Simulation summary

We ran DFT-r2SCAN on V₂RhIr₅ (P4/mmm, #123) and found that its net magnetization is 0.00 μB per atom. We ran DFT-r2SCAN on CsZnTl₄ (Immm, #71) and found that its volume per atom is 35.4 Å^3/atom. When CdInON (Pca2₁, #29) is calculated with derived from HSE06, and from the study of doping limits (r2SCAN, against HSE06's band edges), the energy difference between the n-type and p-type doping limits is 0.21 eV. We ran DFT-r2SCAN on Ti₂C (R3̄m, #166) and found that its G is 69 GPa and its Young's modulus is 179 GPa. When orthorhombic LaInO3 (Pnma) is calculated with G0W0 from r2SCAN (with r2SCAN's spin-orbit coupling added), the theoretical smallest direct gap from G0W0 with spin-orbit coupling is 4.69 eV and the theoretical ΔEg (direct minus fundamental, SOC-corrected G0W0) is 0.00 eV. When a (011̄2) slab of PtB (R3̄m, #166) is calculated with RPBE, the H adsorption energy (RPBE) is -0.451 eV, the ΔE_ads(CO) at the RPBE level is -0.99 eV and the energy of adsorption of H minus that of CO using the Hammer–Hansen–Nørskov revised PBE (RPBE) functional is 0.54 eV. When gudmundite (FeSbS) is calculated with r2SCAN+rVV10, the volume per atom is 16.3 Å^3/atom. When it is measured, the volume is 16.63 Å³/atom (diffraction). We ran DFT-r2SCAN on Al₂SnO₅ (Cmcm, #63) and found that its hydrogenic donor binding energy is 50.6 meV, its effective Bohr radius of a hydrogenic donor is 11.4 Å and its static relative permittivity εr screening a point charge is 12.8. We ran DFT-r2SCAN on ZnAl₄ (R3̄m, #166) and found that its theoretical density is 3.68 g/cm^3, its energy above the lowest-energy combination of other phases is 16 meV atom⁻¹, its energy of cohesion is 3.16 eV per atom and its N(EF) is 0.34 per eV per atom. When Sc₉Te₂ (Cmc2₁, #36) is calculated with r2SCAN+rVV10, the specific surface energy of the easiest face in its most favourable termination is 1.15 J/m². We ran DFT-r2SCAN on K2V3O8 (P4bm) and found that its G is 20 GPa and its Young's modulus is 51 GPa. We ran DFT-r2SCAN on a (213̄1) slab of Hf₃O (R3̄c, #167) and found that its surface energy γ is 2.18 J/m².